Simulation summary

* trigonal WSSe [P-3m1], (0001) biaxial strain, ε∥ = +3%, ε⊥ = 0: HSE06@PBE calculated smallest direct gap 1.831 eV; vs measured: WSSe (alloy, P63/mmc): optical gap 1.77 eV (1 layer, micro-photoluminescence peak)
* monoclinic Ge3Si13 [Cm], biaxially strained by +1.6% in the (001) plane: GGA-PBE longest distance from Ge to its first shell of neighbours 2.507 Å, strain normal to the (001) plane -0.927 %